First-principles data

TiO2(B) (No. 12), under biaxial strain of -2% in the (001) plane
functional: Buckingham (force field)
strain energy: 12.15 meV atom⁻¹
avg. in-plane stress (+ = tension): -8.464 GPa

Pt3NiGeSi3 (No. 6), under biaxial strain of +0.8% in the (001) plane
functional: MACE-MPA-0 (machine-learned potential)
strain energy: 1.301 meV atom⁻¹
avg. in-plane stress (+ = tension): 1.726 GPa

PbGe15 (No. 156)
functional: PBE+D3
remark: doubtful: it includes the strain energy of another functional's geometry
enthalpy of formation: 0.08 eV atom⁻¹

ZrSiC2 (No. 115)
functional: SevenNet-0 (machine-learned potential)
remark: doubtful: it relaxed to a cell whose proportions differ from the given one's by over 8%
enthalpy of formation: -0.14 eV atom⁻¹

BiFeTa2O8 (No. 8), -1% uniaxial strain parallel to [010]
functional: DFT-PBEsol
max. atomic spin moment ms: 3.971 μ_B
strain energy: 1.161 meV atom⁻¹
uniaxial stress σ (positive in tension): -2.765 GPa

BaAg2SnSe4 (No. 23), -1.5% uniaxial strain parallel to [001]
functional: DFT-PBE
cell parameter a: 7.158 angstrom
unit-cell edge length b: 7.769 angstrom
cell length c: 8.442 angstrom
density ρ: 5.572 g/cm³
average nearest-neighbor distance: 2.676 angstrom
min. Ag–1NN distance: 2.566 angstrom
measured: BaAg2SnSe4 (I222): a = 7.116, b = 7.499, c = 8.337 Å (on the paper's own axes); unstrained BaAg2SnSe4 (orthorhombic, I222): density = 5.941 g/cm³ (calculated from X-ray cell)

LiAlW2O8 (No. 3), under biaxial strain of -2.25% in the (100) plane
functional: PET-OMAD-S (machine-learned potential)
volume per atom: 10.0 Å^3/atom

L12 AuAg3
functional: DFT-PBEsol
near-Fermi-level density of states (DOS, window half-width ≈ 0.2 eV): 0.261 states/eV per atom
shear modulus (VRH average): 35.82 GPa
VRH Young's modulus: 98.61 GPa
elastic modulus C11: 159.5 GPa
elastic modulus C12: 120.0 GPa
elastic modulus C44: 53.33 GPa